DFT results

* InGaAl3N5 in R3m: PBEsol (remark: without LO-TO splitting) highest-frequency Γ mode without LO–TO splitting 826 cm⁻¹
* SrOF in C2/m: SevenNet-0 (machine-learned potential) (remark: without LO-TO splitting) highest-frequency Γ mode without LO–TO splitting 810 cm⁻¹
* intermetallic SrMgCu₂ in R3̄m: r2SCAN (remark: without LO-TO splitting) highest-frequency Γ mode without LO–TO splitting 301 cm⁻¹
* In₆P₂As₃Sb in Pmm2: GFN1-xTB (tight binding) (remark: without LO-TO splitting) highest-frequency Γ mode without LO–TO splitting 337 cm⁻¹
* Be₂PN₃ in Cmc2₁, +1.5% uniaxial strain along [001], other dimensions held: r2SCAN (remark: without LO-TO splitting) highest-frequency Γ mode without LO–TO splitting 1016 cm⁻¹
* NbMo₂SiC₄ in P3m1: r2SCAN (remark: without LO-TO splitting) highest-frequency Γ mode without LO–TO splitting 727 cm⁻¹
* Sc₃PS₂ in Immm: PBEsol (remark: without LO-TO splitting) highest-frequency Γ mode without LO–TO splitting 365 cm⁻¹
* CrB-type NbB, +4.5% biaxial strain in the (010) plane: r2SCAN (remark: without LO-TO splitting) highest-frequency Γ mode without LO–TO splitting 528 cm⁻¹
* intermetallic NbRhAg₂ in P4/mmm: PET-OMAD-S (machine-learned potential) (remark: without LO-TO splitting) highest-frequency Γ mode without LO–TO splitting 221 cm⁻¹
* intermetallic WAl in P4/nmm, on the lattice of WSi: r2SCAN (remark: without LO-TO splitting) highest-frequency Γ mode without LO–TO splitting 436 cm⁻¹
* Mg₂Zn₂OTe₃ in Cm: MACE-MPA-0 (machine-learned potential) (remark: without LO-TO splitting) highest-frequency Γ mode without LO–TO splitting 547 cm⁻¹
* CsRbThPbS₄ in P2/m: HSE06 (remark: without LO-TO splitting) highest-frequency Γ mode without LO–TO splitting 291 cm⁻¹
* MgHfSiO₅ in Cc: r2SCAN+D3(BJ)-ATM (remark: without LO-TO splitting) highest-frequency Γ mode without LO–TO splitting 1002 cm⁻¹
* LaSr4 in R-3m: PBEsol (remark: without LO-TO splitting) highest-frequency Γ mode without LO–TO splitting 106 cm⁻¹
* Ba2RuZnO6 in Fm-3m: PBEsol (remark: not the ground state; without LO-TO splitting) highest-frequency Γ mode without LO–TO splitting 717 cm⁻¹
* CsCl-type CoSi in Pm3̄m, +4.5% shear strain between [001] and [110]: PET-OMat-S (machine-learned potential) (remark: without LO-TO splitting) highest-frequency Γ mode without LO–TO splitting 314 cm⁻¹ [lab value: unstrained CoSi (P213): highest zone-centre phonon = 420 cm⁻¹ (single crystal, infrared reflectivity)]
* intermetallic CuPtAl₂ in Cmmm: HSEsol (remark: without LO-TO splitting) highest-frequency Γ mode without LO–TO splitting 322 cm⁻¹
* gallium aluminum nitride (GaAl₂N₃) in I4̄m2, -3% biaxial strain in the (001) plane: PBEsol (remark: without LO-TO splitting) highest-frequency Γ mode without LO–TO splitting 811 cm⁻¹
* SiCN₂ in Pmn2₁, +3% biaxial strain in the (001) plane: r2SCAN (remark: without LO-TO splitting) highest-frequency Γ mode without LO–TO splitting 1152 cm⁻¹
* europium cobalt phosphide (EuCo₂P₂) in I4/mmm: PBEsol (remark: without LO-TO splitting) highest-frequency Γ mode without LO–TO splitting 375 cm⁻¹
* intermetallic ZrPd₂ in I4/mmm: MACE-MPA-0 (machine-learned potential) (remark: without LO-TO splitting) highest-frequency Γ mode without LO–TO splitting 170 cm⁻¹
* chromium phosphide (CrP₂) in P6₃/mmc: optB88-vdW+U (remark: without LO-TO splitting) highest-frequency Γ mode without LO–TO splitting 559 cm⁻¹
* Au₂AsPO₈ in C2, +3.6% uniaxial strain along [010], other dimensions held: r2SCAN (remark: without LO-TO splitting) highest-frequency Γ mode without LO–TO splitting 1029 cm⁻¹
* intermetallic ZrTaRu in I4mm: PBEsol (remark: without LO-TO splitting) highest-frequency Γ mode without LO–TO splitting 230 cm⁻¹